Calculated properties

UCuP2 (space group No. 139), (001) plane strained biaxially by +1.5%; AM05; magnetization M 0.37 Bohr magnetons per atom; vs experiment: unstrained UCuP2 (I4/mmm): saturation moment per atom = 0.245 μB (single crystal, magnetisation)
LuZnSbO (space group No. 129); MACE-MPA-0 (machine-learned potential) (remark: doubtful: it relaxed to a cell whose proportions differ from the given one's by over 8%); B0 87 GPa
PtSSe (space group I212121); optB88-vdW; near-Fermi-level density of states (DOS, window half-width ≈ 0.2 eV) 0.664 states/eV per atom
ordered Al0.25In0.125Ga0.625As0.875Sb0.125 (space group No. 6); HSE06 hybrid DFT; computed VBM–CBM gap 0.42 eV
Ba2AgSbO6 (space group No. 87), ε_[001] = -1.2%, uniaxial; r2SCAN meta-GGA; me* 2.30 m_0
Hf3TiS2Se6 (space group P3m1); r²SCAN+D3(BJ); mean atomic volume 23.6 A^3/atom
V2B (space group I4/mcm), at 10 GPa; LAK; near-Fermi-level density of states (DOS, window half-width ≈ 0.2 eV) 0.524 states/eV per atom
Mg2Hg2Zn3S7 (space group Cm); GGA-PBEsol; enthalpy of formation -0.79 eV atom⁻¹
WMo2NbSe8 (space group No. 156); r²SCAN+D3(BJ); C33 53.87 GPa; C44 14.82 GPa; isotropic Poisson ratio (VRH) 0.231
AlMo (space group No. 166); r2SCAN meta-GGA; D_calc 6.605 g/cm3; nearest-neighbor distance averaged over all atoms 2.774 Å; lattice parameter a 2.818 Å; unit cell dimension c 13.48 Å; shortest interatomic distance involving Mo 2.774 Å
Au7In2Ga2 (space group No. 12), (001) plane strained biaxially by -1.5%; GGA-PBEsol; mean atomic volume 19.3 A^3/atom
MnFe2CoNi (space group Fmm2); vdW-DF2; magnetization M 1.38 Bohr magnetons per atom
ordered W0.5Mo0.5SSe (space group No. 156); rev-vdW-DF2; computed smallest valence-to-conduction band gap at the same k-point 1.410 eV; vs experiment: W0.5Mo0.5SSe (alloy, P63/mmc): optical gap = 1.74 eV (nanostructure, UV-Vis absorbance)
Al2Cu (space group No. 164); DFT-LDA; mean atomic volume 14.0 A^3/atom; vs experiment: Al2Cu (I4/mcm): volume = 14.96 Å³/atom (diffraction)
YPdHg (space group No. 189), cell parameters taken from YPdTl; r2SCAN meta-GGA; near-Fermi-level density of states (DOS, window half-width ≈ 0.2 eV) 0.744 states/eV per atom
hexagonal diterbium trioxide; GGA-PBEsol; magnetization M 2.40 Bohr magnetons per atom